DFT results

We ran r2SCAN+U on In3VO4 [P63] and found that its bulk modulus B is 13 GPa. We ran DFT (r2SCAN) on LaPd3O4 [Pm-3n] and found that its bulk modulus B is 182 GPa. When CuAu-ordered CuInS2 [P-4m2] is calculated with DFT (r2SCAN), the bulk modulus B is 74 GPa. When CuInS2 (I-42d) is measured, the bulk modulus is 75 GPa. When Zn₂HfTiN₄ [Pc] is calculated with DFT (r2SCAN), the bulk modulus B is 162 GPa. When Ta4CoSi [Cmmm] is calculated with DFT (r2SCAN), the bulk modulus B is 232 GPa. When MgAs₂Cl₂ [P-3m1] is calculated with r2SCAN+rVV10, the bulk modulus B is 25 GPa. We ran DFT (r2SCAN) on GdFeNi₄ [P6/mmm] and found that its bulk modulus B is 152 GPa. When Ba₅La₁₉Bi₃S₂₉ [P1] is calculated with DFT (r2SCAN), the bulk modulus B is 61 GPa. When NiCuBe₂ [Fm-3m] is calculated with r2SCAN+rVV10, the bulk modulus B is 178 GPa. When Be₆Al₆C₃Se₅S₄ [P-4m2] is calculated with DFT (r2SCAN), the bulk modulus B is 101 GPa. We ran DFT (r2SCAN) on Cu₇Be₆ [I4/mmm] and found that its bulk modulus B is 156 GPa. When Re₃C [R-3c] is calculated with DFT (r2SCAN), the bulk modulus B is 391 GPa. When Sn₈Si₄TeSe₅S₁₀ [P1] is calculated with r2SCAN+rVV10, the bulk modulus B is 23 GPa. When CsBaP [P4/nmm] is calculated with r2SCAN+rVV10, the bulk modulus B is 17 GPa. We ran DFT (r2SCAN) on Sc₃CS₂ [P-3m1] and found that its bulk modulus B is 119 GPa. When Li2Zn4O5 [I-4] is calculated with DFT (r2SCAN), the bulk modulus B is 125 GPa. When Ba₂SrOs₃Ir₃B₆ [I-4m2] is calculated with DFT (r2SCAN), the bulk modulus B is 103 GPa. When Tl₂TiW₂Se₆ [P-62m] is calculated with r2SCAN+rVV10, the bulk modulus B is 60 GPa. We ran r2SCAN+rVV10 on Zn₃Si₄H₄Br₆ [P-3m1] and found that its bulk modulus B is 24 GPa. When PbBi₄Nb₂O₁₁Te [Pmc2₁] is calculated with DFT (r2SCAN), the bulk modulus B is 58 GPa. We ran DFT (r2SCAN) on V7S13 [R3] and found that its bulk modulus B is 49 GPa. We ran DFT (r2SCAN) on NbReTe [F-43m] and found that its bulk modulus B is 184 GPa. When SrAlGeO₃(BO₃) [P-3] is calculated with DFT (r2SCAN), the bulk modulus B is 127 GPa. We ran DFT (r2SCAN) on YNbB4 [Pbam] and found that its bulk modulus B is 209 GPa.